With DFT-PBEsol, we obtain for ordered PtS1.5Te0.5 (P-1, No. 2) (under an applied pressure of 2 GPa) a lattice constant a of 5.994 Å, a lattice constant b of 6.144 Å, a lattice constant c of 7.348 Å, a density of 9.035 g/cm³, a mean distance to the nearest neighbour of 2.422 Å and a shortest distance from Pt to its first shell of neighbours of 2.376 Å.
With DFT (r2SCAN), we obtain for Zr3Nb3Ir2 (Pmm2) a lattice constant a of 5.229 Å, a lattice constant b of 5.311 Å, a lattice constant c of 5.266 Å, a density of 10.64 g/cm³ and a mean distance to the nearest neighbour of 2.685 Å.
With hybrid DFT (HSE06), we obtain for Hg3BeS4 (P-43m, No. 215) (under an applied pressure of 1 GPa) a lattice constant a of 5.618 Å, a density of 6.920 g/cm³, a mean distance to the nearest neighbour of 2.288 Å, a shortest distance from Be to its first shell of neighbours of 2.132 Å, a longest distance from Be to its first shell of neighbours of 2.132 Å and a change in volume of -1.433 %.
Calculations on PbSrCu2Lu2S6 (Amm2, No. 38) (-1.5% [100] uniaxial strain) with hybrid DFT (HSE06) yield a lattice constant a of 9.904 Å, a lattice constant b of 3.903 Å, a lattice constant c of 13.04 Å, a density of 6.350 g/cm³, a mean distance to the nearest neighbour of 2.499 Å and a shortest distance from Sr to its first shell of neighbours of 2.974 Å.
Calculations on C10H16O5 (P1, No. 1) (under an applied pressure of 2 GPa) with HSE06+D3 yield a lattice constant a of 5.665 Å, a lattice constant b of 6.290 Å, a lattice constant c of 7.033 Å, a density of 1.584 g/cm³ and a mean distance to the nearest neighbour of 1.133 Å.
With DFT-PBEsol, we obtain for Mn3Si (Pm-3n) (no spin) a lattice constant a of 4.403 Å, a density of 7.503 g/cm³ and a mean distance to the nearest neighbour of 2.267 Å. Measurements on Mn3Si (low temperature form, Fm-3m) find a density of 6.71 g/cm³ (pycnometry).
With DFT (r2SCAN), we obtain for BiCu3Te4 (P-43m, No. 215) a lattice constant a of 6.122 Å, a density of 6.584 g/cm³ and a mean distance to the nearest neighbour of 2.617 Å.
With DFT-PBEsol, we obtain for NiPtFeMn (Pmmm, No. 47) a lattice constant a of 3.639 Å, a lattice constant b of 3.661 Å, a lattice constant c of 3.679 Å, a density of 12.35 g/cm³ and a mean distance to the nearest neighbour of 2.581 Å.
Calculations on BiAs2InSe2Te4 (Pm, No. 6) (under biaxial strain of +3% in the (001) plane) with r2SCAN+rVV10 yield a lattice constant a of 7.560 Å, a lattice constant b of 4.216 Å, a lattice constant c of 19.12 Å, a density of 6.318 g/cm³, a mean distance to the nearest neighbour of 2.791 Å and a shortest distance from Bi to its first shell of neighbours of 2.960 Å.
With DFT (r2SCAN), we obtain for CrMo2W2N5 (P3m1, No. 156) (P3m1 ordered phase, 9% dissimilar pairs) a lattice constant a of 2.841 Å, a lattice constant c of 14.04 Å, a density of 11.54 g/cm³ and a mean distance to the nearest neighbour of 2.137 Å.
With DFT (r2SCAN), we obtain for Ga6ZrMg (C2/m, No. 12) (P4/mmm site ordering) a lattice constant a of 8.252 Å, a lattice constant b of 8.296 Å, a lattice constant c of 4.026 Å, a density of 6.433 g/cm³ and a mean distance to the nearest neighbour of 2.865 Å.
With DFT (r2SCAN), we obtain for Hg4CdSe3Te2 (Cm, No. 8) a lattice constant a of 14.87 Å, a lattice constant b of 4.495 Å, a lattice constant c of 10.96 Å, a density of 7.360 g/cm³, a mean distance to the nearest neighbour of 2.700 Å and a β of the conventional cell of 119.9 °.
Calculations on Fe5Mn (Amm2, No. 38) with DFT-PBEsol yield a lattice constant a of 3.853 Å, a lattice constant b of 2.434 Å, a lattice constant c of 12.65 Å, a density of 9.352 g/cm³ and a mean distance to the nearest neighbour of 2.382 Å.
Calculations on C5Cl3MnO5Sn (P2_1/c, No. 14) (under biaxial strain of -2% in the (001) plane) with r2SCAN+rVV10 yield a lattice constant a of 13.52 Å, a lattice constant b of 12.67 Å, a lattice constant c of 12.94 Å, a density of 2.542 g/cm³, a mean distance to the nearest neighbour of 1.506 Å and a shortest distance from Mn to its first shell of neighbours of 1.817 Å. In the lab, C5Cl3MnO5Sn (P21/c) shows a = 14.1, b = 13.38, c = 13.27 Å (crystal structure determination, on the paper's own axes).
Calculations on HfAg2SO6 (Fm-3m, No. 225) (under an applied pressure of 7.5 GPa) with hybrid DFT (HSE06) yield a lattice constant a of 7.379 Å, a density of 8.635 g/cm³, a mean distance to the nearest neighbour of 1.879 Å, a shortest distance from Hf to its first shell of neighbours of 2.045 Å, a longest distance from Hf to its first shell of neighbours of 2.045 Å and a change in volume of -3.069 %.
With DFT (r2SCAN), we obtain for Sn8PtNi7 (P-3m1, No. 164) (-1.5% [1-100] uniaxial strain) a lattice constant a of 7.870 Å, a lattice constant c of 5.124 Å, a density of 9.294 g/cm³, a mean distance to the nearest neighbour of 2.569 Å, a shortest distance from Ni to its first shell of neighbours of 2.562 Å and a longest distance from Ni to its first shell of neighbours of 2.663 Å.